1. ZrPdAu (space group Pnma, no. 62): r²SCAN rigidity modulus 62 GPa, Young's modulus E 164 GPa
2. Hf3Ni7 (space group P-1): r²SCAN rigidity modulus 56 GPa, Young's modulus E 153 GPa
3. TaMnSb (space group I4/mmm): r²SCAN rigidity modulus 41 GPa, Young's modulus E 107 GPa
4. ScRhTe (space group P63mc): r²SCAN rigidity modulus 32 GPa, Young's modulus E 86 GPa
5. Sc3HfN4 (space group Cmmm, no. 65): r²SCAN rigidity modulus 181 GPa, Young's modulus E 430 GPa
6. Ti7Ga2Sn2B8 (space group Pmn21, no. 31): r²SCAN rigidity modulus 139 GPa, Young's modulus E 327 GPa
7. CoFe4Te4 (space group I4, no. 79): r²SCAN rigidity modulus 23 GPa, Young's modulus E 61 GPa
8. gallium nitride (GaN) (space group P42/mnm, no. 136): r²SCAN rigidity modulus 94 GPa, Young's modulus E 241 GPa [measured: GaN (P63mc): shear modulus 123 GPa (isotropic average of measured elastic constants), Young's modulus 294 GPa]
9. Zn19Hf20N40 (space group Cm, no. 8): r²SCAN rigidity modulus 86 GPa, Young's modulus E 224 GPa
10. Cu5PdGe5O14(CO4) (space group P1, no. 1): r²SCAN+U rigidity modulus 27 GPa, Young's modulus E 73 GPa
11. Pt8PSe7 (space group R3m): r²SCAN rigidity modulus 21 GPa, Young's modulus E 55 GPa
12. Y6Al2N (space group Fm-3m): r²SCAN+rVV10 rigidity modulus 46 GPa, Young's modulus E 112 GPa